Q: What does r2SCAN give for the Ti-Ag-Pd-Zn compound Ti8AgPdZn2 (No. 139)?
A: The cell length a is 4.232 Å, the length of lattice vector c is 21.82 Å, the ρ_calc is 6.185 g/cm3, the mean nearest-neighbor separation is 2.774 Å, the shortest bond length from Ag to its first coordination sphere is 2.828 Å and the maximum first-shell bond length around silver is 2.993 Å.

Task: estimate the HSE06 result for the Y-Tl compound Y3Tl (No. 221) (+0.75% (111) biaxial strain).
Answer: minimum optical phonon frequency ω_min at the Γ point (imaginary modes negative) 76.51 1/cm

Task: estimate the r2SCAN result for Cs5HF4 (No. 12) (remark: doubtful).
Answer: m_e* 0.65 m0

Task: estimate the HSE06 result for MgCrO3 (magnesium chromium oxide) (No. 63) (remark: doubtful).
Answer: calculated E_gap 2.19 eV

Task: estimate the PET-OMat-S+D3(BJ) (machine-learned potential) result for InSeBr (No. 156).
Answer: relative energy vs. the P63mc polymorph 0.04 meV per atom

Task: estimate the HSE06 result for ZrTiGe2O8 (No. 82) (+1.2% (001) biaxial strain).
Answer: calculated smallest direct gap 4.304 eV, m_h* (harmonic average over directions) 0.966 m0, strain energy 4.377 meV per atom and average in-plane normal stress (+ tensile, − compressive) 5.842 GPa

Task: estimate the r2SCAN result for Ta2Mn3Al (Cmmm).
Answer: total magnetic moment per atom 0.32 μ_B/atom

Task: estimate the r2SCAN result for the Co-Ni-Ga compound CoNi2Ga (No. 123) ((001) in-plane biaxial strain of -3%, no out-of-plane cell relaxation).
Answer: calculated E_gap 0.00 eV

Q: What does WC give for Pb2ZnWO6 (lead zinc tungsten oxide) (No. 87)?
A: The m_e* is 1.33 m0.

Task: estimate the HSE06 result for MgGeO3 (No. 146) (R3 chemical order, 88% hetero-pairs).
Answer: calculated E_gap 4.68 eV
As measured, MgGeO3 (Pbca) has an optical gap of 5.68 eV (polycrystal, 295 K, diffuse reflectance).

Task: estimate the PBEsol result for BaPdPt2O6 (barium palladium platinum oxide) (No. 65).
Answer: ΔH_f -0.99 eV/atom

Q: What does WC give for the V-Au compound VAu3 (No. 221) (all spins aligned parallel)?
A: The near-Fermi-level density of states (DOS, window half-width ≈ 0.4 eV) is 0.994 states/eV per atom, the spin polarisation in the vicinity of the Fermi level is 53.11 % and the maximum site-projected spin moment is 2.513 μB.

Q: What does LDA give for TiMo2S6 (titanium molybdenum sulfide) (No. 162) (remark: doubtful: it includes the strain energy of another functional's geometry)?
A: The ΔH_f is -1.02 eV/atom.

Q: What does r2SCAN give for ZrSeS (No. 115)?
A: The cell length a is 7.550 Å, the length of lattice vector c is 10.63 Å, the ρ_calc is 4.432 g/cm3, the mean nearest-neighbor separation is 2.601 Å, the shortest bond length from Zr to its first coordination sphere is 2.549 Å and the maximum first-shell bond length around zirconium is 2.726 Å.

Task: estimate the PBEsol+DMFT result for SrCaFeN2 (strontium calcium iron nitride) (No. 12) (-0.75% uniaxial strain parallel to [100]).
Answer: calculated E_gap 0.32 eV

Q: What does EV93 give for B4P3As (I-42m) (-3% uniaxial strain along [001]) (remark: doubtful)?
A: The ⟨ε_∞⟩ is 9.297 and the zero-frequency electronic refractive index (directional average) is 3.049.

Q: What does HSE06 give for Mo3GaC2 (molybdenum gallium carbide) (No. 194) (lattice parameters set to Nb3GaC2 values)?
A: The calculated E_gap is 0.00 eV.

Q: What does LDA give for RuI3 (ruthenium iodide) (No. 193) (+1.5% shear deformation between [0001] and [1-100])?
A: The near-Fermi-level density of states (DOS, window half-width ≈ 0.2 eV) is 0.890 states/eV per atom, the strain energy is 0.128 meV per atom and the shearing stress is 0.093 GPa.

Task: estimate the MS2 result for the Mo-Ni-Ga compound MoNi2Ga (No. 123).
Answer: ΔH_f -0.20 eV/atom

Task: estimate the LDA result for the Li-Nb-Ir-Al compound LiNbIrAl (No. 93).
Answer: near-Fermi-level density of states (DOS, window half-width ≈ 0.4 eV) 0.523 states/eV per atom

Q: What does HSE06+D3(BJ) give for C9H8INO2S (No. 2) (pressurized to 3 GPa)?
A: The calculated smallest direct gap is 3.721 eV.

Task: estimate the PBEsol result for ordered Ta0.2Nb0.8Mo (No. 123).
Answer: calculated E_gap 0.00 eV

Q: What does PBEsol give for GdZn2SiGe (No. 123)?
A: The near-Fermi-level density of states (DOS, window half-width ≈ 0.4 eV) is 0.600 states/eV per atom, the spin polarisation in the vicinity of the Fermi level is -47.22 % and the maximum site-projected spin moment is 6.744 μB.

Q: What does r2SCAN give for Ga2Al2BAs5 (No. 8) (Cm chemical order, 58% hetero-pairs)?
A: The atomic volume is 20.8 A^3/atom.